Simulation summary

| Compound | Symmetry | Case | Theory | Remark | E_vac − E_CBM [eV] | experimental value |
|---|---|---|---|---|---|---|
| wurtzite AlP | P63mc | (10-10) surface, 10.0 Å film | PBE0@PBE | - | 3.3 | - |
| hexagonal CdS | - | (10-10) surface, 14.6 Å thick | HSE06@PBE | - | 4.4 | CdS (P63mc): electron affinity 4.8 eV (single crystal, photoemission) |
| Ba2OS | P3m1 | (11-20) surface, 4.6 Å film | PBE | - | 1.7 | - |
| matlockite-type LaOCl | - | (100) surface, 6.2 Å thick | r2SCAN | - | 1.2 | - |
| B6C3SeS2 | - | Te_S center in a sheet, 1-in-6 replacement | SCAN | doubtful | 3.4 | - |
| rhombohedral ordered In0.5Al0.5As0.5Sb0.5 | R3m, rhombohedral | (11-20) surface, 4.3 Å thick | PBEsol | - | 3.7 | - |
| monoclinic CuInSeS | Cc, monoclinic | (010) surface, 8.0 Å thick | PBE | - | 4.1 | - |
| arsenopyrite FeAsS | - | (010) surface, 11.2 Å thick | r2SCAN+rVV10 | doubtful | 4.8 | - |
| trigonal Li3Al2GaO6 | P31m, trigonal | (10-10) surface, 4.6 Å thick | HSE06@PBE | - | 3.4 | - |
| trigonal ScAgP2S6 | P-31c, trigonal | freestanding sheet, number of layers: 2 | LDA | - | 4.4 | - |
| monoclinic ordered In0.75Ga0.25N | Cm, monoclinic | (010) surface, 6.9 Å thick | optB88-vdW | - | 4.8 | - |
| hexagonal-diamond Ge | P63/mmc, hexagonal | (10-10) surface, 10.4 Å thick hydrogen-passivated film | PBE | - | 3.6 | - |
| tetragonal KCdSb | P4/nmm, tetragonal | (100) surface, 7.2 Å thick | PBEsol | - | 3.1 | - |
| InGaAlAs3 | Cm | (010) surface, 8.3 Å film | HSE06@PBE | - | 3.6 | - |
| rhombohedral RbLaO2 | R-3m, rhombohedral | (11-20) surface, 5.6 Å thick | HSE06@PBE | - | 1.2 | - |
| cubic Cs2SnBr6 | - | (111) surface, 12.5 Å thick | PBEsol | - | 4.7 | - |
| alpha-PbF2 | - | (010) surface, 9.6 Å thick | r2SCAN | - | 1.6 | - |
| rhombohedral ordered InP0.5As0.5 | R3m, rhombohedral | (11-20) surface, 4.3 Å thick | PBE | - | 3.6 | - |
| orthorhombic InAl2Sb3 | Imm2, orthorhombic | (010) surface, 13.5 Å thick | HSE06@PBE | - | 3.8 | - |
| InAs | - | (110) film, about 11 Å thick | PBE+D3(BJ) | - | 4.1 | - |
| LiSbTe2 | P-421m | (100) surface, 11.0 Å film | rev-vdW-DF2 | doubtful: the cell's symmetry or starting geometry may have kept it from a lower structure | 4.9 | - |
| In2Ga4Se3S3 | - | freestanding sheet | RPBE | doubtful | 4.2 | - |
| trigonal GaAlNAs | P3m1, trigonal | (11-20) surface, 3.6 Å thick | LDA | - | 3.5 | - |
| Tl4HF3 | - | sheet | HSE03 | doubtful | 2.2 | - |
| rhombohedral WSTe | R3m, rhombohedral | freestanding sheet, 1 ML | r2SCAN+rVV10 | doubtful | 3.0 | - |
| sphalerite-type ZnTe | - | (110) surface, 6.4 Å thick | PBE | - | 3.4 | ZnTe (zincblende, F-43m): electron affinity 3.53 eV (300 K) |
| AlSb | - | (110)-cut slab, ~9 Å thick, outermost Sb replaced by As | SCAN | - | 4.1 | - |
| 2H-WS2 | P63/mmc, hexagonal | freestanding sheet, 1 ML | LDA | - | 4.0 | WS2 (R3m): electron affinity 3.62 eV (film, 1 layer, inverse photoemission with UPS) |
| anticotunnite Cs2Se | - | (001) surface, 21.4 Å thick | LDA | - | 1.6 | - |
| rock salt TlBr | Fm-3m, cubic | (001) surface, 16.9 Å thick | optB88-vdW | - | 3.2 | - |
| trigonal WSSe | P-3m1, trigonal | freestanding sheet, 1 ML | PBE+D3(BJ) | doubtful | 3.2 | - |
| orthorhombic Sc2Se3 | Pnma, orthorhombic | (010) surface, 3.8 Å thick | HSE06 | - | 3.7 | - |